Simulation summary

tetragonal cadmium selenide (No. 136)
functional: r2SCAN
Γ-point frequency of the computational cell's topmost phonon branch: 191.5 1/cm

cubic HfCo₂Ga (No. 225), ε_[111] = -1%, uniaxial
functional: PBEsol
net spin moment: 0.2 μ_B/atom
experimental value: unstrained HfCo2Ga (Fm-3m): saturation moment per atom 0.15 μB

tetragonal Cu₄P (No. 87)
functional: HSE12
DOS within ~0.2 eV of EF: 0.202 states/eV per atom

orthorhombic Ga₂NSb (No. 26), at p = 6 GPa
functional: r2SCAN
frequency of the lowest Γ-point optical mode (negative values denote imaginary frequencies): 29.95 1/cm

rhombohedral ordered IrAsSe₀.₇₅S₀.₂₅ (No. 146)
functional: PBEsol
calculated energy gap: 1.2 eV

α-carbon tetrafluoride, at p = 4 GPa
functional: r2SCAN+D4
cell volume per atom: 10 A^3/atom
experimental value: CF4 (C2/c) at ambient pressure: volume 13.32 Å³/atom (diffraction)

BaAgSi3 (I4mm)
functional: mBEEF
cell volume per atom: 21 A^3/atom

η-AuSn4 (Ccce), -0.8% biaxial strain in the (010) plane
functional: HSE06
DOS within ~0.2 eV of EF: 0.374 states/eV per atom
E_strained − E_unstrained: 0.589 meV/atom
⟨σ∥⟩ (tension positive): -0.478 GPa

rhombohedral ScBiS₃ (No. 161), +1.6% [1-100] uniaxial strain, lateral dimensions fixed
functional: PBEsol
frequency of the lowest Γ-point optical mode (negative values denote imaginary frequencies): 52.86 1/cm

InGaAl2P2Sb2 (Pm)
functional: LDA
longitudinal wave velocity of the polycrystalline aggregate: 4.991 km/s
transverse sound velocity vt of the polycrystalline aggregate: 2.783 km/s
ΘD (elastic): 315.5 K

tetragonal HfMoNiSi₂ (No. 119), cell parameters taken from HfCoNiSi₂
functional: HSE12
remark: without LO-TO splitting
highest optical phonon frequency at Γ: 602 1/cm

SrMg2Sn2 (I4/mmm)
functional: r2SCAN
electron-phonon resistivity at 300 K: 48 μΩ-cm

SiSn (R-3m)
functional: GFN1-xTB (tight binding)
cell volume per atom: 27 A^3/atom

SrAgSb (P63/mmc)
functional: HSE06
calculated energy gap: 0.4 eV

monoclinic TiSnS₃Se (No. 6)
functional: rVV10
DOS within ~0.2 eV of EF: 0.276 states/eV per atom

tetragonal Co₂HfSi₂ (No. 139), [100], [001] shear strain component = +3.6%
functional: MACE-MPA-0 (machine-learned potential)
remark: without LO-TO splitting
highest optical phonon frequency at Γ: 484 1/cm

trigonal ordered Sn₀.₅Ge₀.₅ (No. 156), (11-20)-plane biaxial strain: +0.75%
functional: PBEsol
E_strained − E_unstrained: 1.037 meV/atom
⟨σ∥⟩ (tension positive): 0.812 GPa

rhombohedral Sc₃N₂ (No. 166)
functional: HSE06
E_form: -1.6 eV per atom

trigonal Li₂LaAgI₆ (No. 164)
functional: r2SCAN
E_form: -1.3 eV per atom

rhombohedral Na₂TaBiO₆ (No. 146), (0001)-plane biaxial strain: +0.8%
functional: r2SCAN
cell volume per atom: 12 A^3/atom

orthorhombic ordered Zr₀.₅Ti₀.₅TaB₂ (No. 25)
functional: r2SCAN
electron-phonon resistivity at 300 K: 15 μΩ-cm

In3Ga5P2As6 (R3m), at 3 GPa
functional: MACE-MPA-0 (machine-learned potential)
remark: without LO-TO splitting
highest optical phonon frequency at Γ: 358 1/cm

triclinic LaSeO₃F (No. 2)
functional: PBEsol
hole effective mass (harmonic mean over directions): 1.976 m_e
shear modulus (VRH average): 14.47 GPa
Young's modulus (Voigt–Reuss–Hill average): 38.52 GPa
Poisson's ratio (Hill): 0.331
longitudinal wave velocity of the polycrystalline aggregate: 3.728 km/s

wurtzite beryllium sulfide, at p = 4 GPa
functional: mBEEF
cell volume per atom: 14 A^3/atom

monoclinic ordered AgAl₀.₅Ga₀.₅SeTe (No. 5)
functional: PET-MAD-S 1.6 (machine-learned potential)
cell volume per atom: 28 A^3/atom

C2SiGe3 (Cm)
functional: PET-OMAD-S (machine-learned potential)
cell volume per atom: 14 A^3/atom

HfTiMo2Si4 (Pm)
functional: TM
DOS within ~0.2 eV of EF: 0.457 states/eV per atom

cubic Rh₇Co (No. 225)
functional: HSE06
remark: not the ground state
elastic stiffness constant C44: 189.6 GPa
largest single-site spin moment (m_max): 2.515 μB
Poisson's ratio (Hill): 0.256
longitudinal wave velocity of the polycrystalline aggregate: 6.230 km/s
transverse sound velocity vt of the polycrystalline aggregate: 3.569 km/s
ΘD (elastic): 496.3 K

rhombohedral HgHfCl₆ (No. 148), ε_[0001] = +1.5%, uniaxial
functional: HSE06
calculated energy gap: 3.4 eV

trigonal ordered Rb₀.₅Na₀.₅ZnSb (No. 164), cell parameters taken from RbNaZn₂As₂
functional: HSE06
calculated minimum direct band gap: 1.210 eV

cubic Cu₄InSn (No. 216)
functional: SCAN
DOS within ~0.2 eV of EF: 0.226 states/eV per atom

rhombohedral ordered HgSe₀.₄Te₀.₆ (No. 160)
functional: SevenNet-l3i5 (machine-learned potential)
frequency of the lowest Γ-point optical mode (negative values denote imaginary frequencies): 15.94 1/cm